Calculations on rhombohedral YTiO3 (R3c) with SevenNet-l3i5 (machine-learned potential) yield an average volume per atom of 12.2 Å3/atom. Measurements on YTiO3 (Pnma) find a volume of 11.55 Å³/atom (293 K, diffraction).

Calculations on the (100) surface of RhIrO4 (Cmmm) (6.4 Å film) with PBE yield a surface energy γ of 1.52 J/m2.

With PW91, we obtain for a V_Te^0 center (next to 3 As) in trigonal Ge2As2Te5 (P-3m1) (36 atoms per supercell) (remark: doubtful: the moment doesn't fit the electron count, so bands are partly filled on this k-mesh) a total magnetic moment per cell of 1.536 Bohr magnetons and a maximum atom-resolved spin moment of 0.131 Bohr magnetons.

Calculations on the (11-20) facet of rhombohedral CdSnSb2 (R3m) (9.4-Å-thick slab) with LDA yield a CBM depth below vacuum of 4.55 eV.